[HSE06] PdAsO4 (I41md), (110) slab, 4.6 Å film: calculated bandgap = 0.00 eV
[TM] MoTa3 (I4/mmm): density of states within about 0.4 eV of the Fermi energy = 1.080 states/eV per atom
[r²SCAN] PdCr2Te6 (P-31m), 2D form, 1 layer: work function = 5.26 eV
[PBEsol+DMFT] cubic Mn7LaO12, neutral missing Mn atom (4-fold site), 40-atom cell: highest long-lived on-site d-electron moment in the paramagnetic (PM) phase = 3.992 Bohr magnetons, maximum instantaneous local moment of a d shell = 4.069 Bohr magnetons
[HSE06] ZnZr2N (R-3m), (11-20) slab, 8.1 Å film (remark: doubtful: it includes the strain energy of another functional's geometry): γ_surf = 1.95 J m-2
[HSE06] Nb2TiZrN4 (P3m1), O-for-N substitution (next to 3 Nb and 3 Ti), 1 in 16: substitution energy E_sub = -1.47 eV
[LDA] Ir2HfSc (Cmmm): calculated bandgap = 0.00 eV
[r²SCAN] Co2FeB (Pnma), (010) slab, 16.3 Å film: density of states within about 0.2 eV of the Fermi energy = 0.571 states/eV per atom, spin polarisation in the vicinity of the Fermi level = -46.15 %, maximum local spin moment = 2.880 Bohr magnetons
[HSE06] Mo3S5Se (P3m1), As-for-S substitution (site 2 of 5), 1 in 20 (remark: doubtful): calculated largest gap near E_F = 0.276 eV
[MACE-MPA-0 (machine-learned potential)] Bi2Y3LaAsTe (C2/m): ΔH_f = -1.20 eV per atom
[PBEsol] Sn2Pd5Ag3Au2 (Cm): volume = 16.5 Å³ per atom
[HSE06] MnMoV6 (P4/mmm): volume = 12.9 Å³ per atom
[r²SCAN] RbGeO6I (P312): volume = 15.7 Å³ per atom
[PBEsol] HfSc2MgN4 (P2/m), neutral missing Sc atom (site 2 of 2), 32-atom cell, from the pure elements: defect formation enthalpy ΔH_f = 9.72 eV
[PBEsol] PtYP (P-6m2), (11-20) slab, 12.2 Å film: work function = 4.12 eV
[r2SCAN+rVV10] CoNi3Cu2 (P4mm), (110) surface, 3.5 Å film: density of states within about 0.2 eV of the Fermi energy = 0.919 states/eV per atom, maximum local spin moment = 2.082 Bohr magnetons
[HSE06] SiGe (P1), neutral missing Ge atom (site 2 of 7), 28-atom cell, Ge-rich (remark: doubtful: it includes the strain energy of another functional's geometry): defect formation enthalpy ΔH_f = 3.69 eV
[AM05] AgPt2B (P21/m), (110) slab, 12.5 Å film (remark: doubtful: it includes the strain energy of another functional's geometry): γ_surf = 1.68 J m-2
[PET-OMat-S (machine-learned potential)] CdMgTe2 (P4/mmm): mixing enthalpy with respect to Fm-3m CdTe and Fm-3m MgTe = 12.99 meV per atom
[LDA] Nb6Mo5Rh (C2/m), neutral Mo vacancy (site 3 of 3), 24-atom cell: density of states within about 0.4 eV of the Fermi energy = 0.706 states/eV per atom
[HSE06] Sc5SnBi4 (I4/m), (110) surface, 19.8 Å film: work function = 4.59 eV
[AM05] Al3Rh2Nb, (110) slab, about 8 Å thick (on the ordered crystal's own axes), with Ag for the outermost Al: work function = 4.46 eV
[r2SCAN+SOC] Al2AgTi (I-4m2), (100) slab, 7.8 Å film: γ_surf = 1.71 J m-2
[rev-vdW-DF2] LaK3Br6 (R-3), (11-20) slab, 4.1 Å film: ionization energy = 5.95 eV
[PBEsol] Cd6STe5 (C222), Se substituting for Te (site 1 of 3), 1 in 20: substitution energy E_sub = -0.32 eV
[LDA] Ni4Ti (I4/m) (remark: doubtful: it includes the strain energy of another functional's geometry): ΔH_f = -0.33 eV per atom
[PBEsol] Hf5Mn4Ru (P4/mmm): ΔH_f = -0.26 eV per atom
[PBEsol] σ-Ni2P2O7 (P21/c), (010) surface, 4.9 Å film (remark: not the ground state): γ_surf = 0.64 J m-2
[r²SCAN] Nb3Ru4Cu (I4/mmm), neutral Cu-on-Nb antisite (14-fold site), 32-atom cell: average nearest-neighbor outward relaxation at the defect site = -0.008 Å, largest displacement of a host atom = 0.135 Å
[LDA] alpha-V2Zn3O8, Ca-for-vanadium substitution, 1 in 4 (remark: doubtful: the moment doesn't fit the electron count, so bands are partly filled on this k-mesh): total magnetization of the cell = 2.488 Bohr magnetons, maximum local spin moment = 0.463 Bohr magnetons
[SCAN+rVV10] Fe4Sr4O11 (Cmmm) (remark: not the ground state): density of states within about 0.4 eV of the Fermi energy = 0.191 states/eV per atom, spin polarisation in the vicinity of the Fermi level = -40.84 %, maximum local spin moment = 3.839 Bohr magnetons; vs expt.: ordered moment = 3.55 μB (for Fe, the largest, as the other Fe site stays paramagnetic)
[r²SCAN] Ca2BaP2 (P-3m1), neutral missing Ba atom, 45-atom cell: calculated largest gap near E_F = 1.755 eV, calculated gap between the highest occupied and lowest unoccupied levels = 0.000 eV